Simulation summary

| formula | symmetry | case | theory | remark | result | measured |
|---|---|---|---|---|---|---|
| In2Ga2AlAs5 | R3m | +2% uniaxial strain along [1-100] | DFT-PBE | - | mean atomic volume 26 Å^3/atom | - |
| In3GaO6 | R3 | -3% biaxial strain in the (0001) plane, other dimensions held | DFT-PBEsol | - | average in-plane stress (tensile positive) -15.89 GPa | - |
| Zn2P2O7 | C2/m | on the lattice of Zn2As2O7 | DFT-PBE | - | mean NN distance 1.663 Å; average nearest-neighbor distance at the 4-coordinate P site 1.571 Å | - |
| ordered Mg0.5Zn0.5O | C2/m | - | DFT-PBE | - | mean atomic volume 10 Å^3/atom | - |
| hexagonal close-packed Ti | - | - | GFN1-xTB (tight binding) | - | mean atomic volume 18 Å^3/atom | volume = 17.66 Å³/atom (diffraction) |
| In2PSb | P4/mmm | - | DFT-r2SCAN | - | density of electronic states g(E) within roughly 0.2 eV on either side of the Fermi level 0.568 states/eV per atom; average Fermi velocity 7.227 10⁵ m/s | - |
| RuCuAl2 | P4/mmm | - | DFT-PBE | - | mean atomic volume 13 Å^3/atom | - |
| orthorhombic BaTiO3 | - | at 3 GPa | DFT-PBEsol | - | computed smallest direct gap 2.208 eV | BaTiO3 (tetragonal, P4mm) at ambient pressure: smallest direct gap = 3.05 eV (single crystal, 298 K, from k^2 extrapolation, optical absorption edge) |
| As2Te2S | R3m | - | PBE+D4 | - | formation enthalpy 0.0 eV per atom | - |
| Li | Fm-3m | - | DFT-r2SCAN | - | mean atomic volume 21 Å^3/atom | volume = 21.35 Å³/atom (diffraction) |
| TiSe2 | - | two-dimensional structure | DFT-PBEsol | - | electron affinity χ 5.7 eV | - |
| Al3P5N8 | Pmm2 | - | rev-vdW-DF2 | - | density of electronic states g(E) within roughly 0.4 eV on either side of the Fermi level 0.262 states/eV per atom | - |
| B1 LiBr | - | +1.8% shear strain between [001] and [110] | DFT-r2SCAN | without LO-TO splitting | ω_max(Γ) 159 1/cm | LiBr (Fm-3m): highest zone-centre phonon = 171 cm⁻¹ (film, 295 K, far-infrared transmission minimum) |
| PtNiGeSi | Pmn21 | - | DFT-PBEsol | - | mean atomic volume 14 Å^3/atom | - |
| AlBiO3 | R-3 | - | PBE+D3(BJ) | - | lowest optical-branch frequency at the BZ center (negative for an imaginary mode) 106.2 1/cm | - |
| ScGa2AlN4 | Cm | - | MACE-MPA-0 (machine-learned potential) | - | mean atomic volume 10 Å^3/atom | - |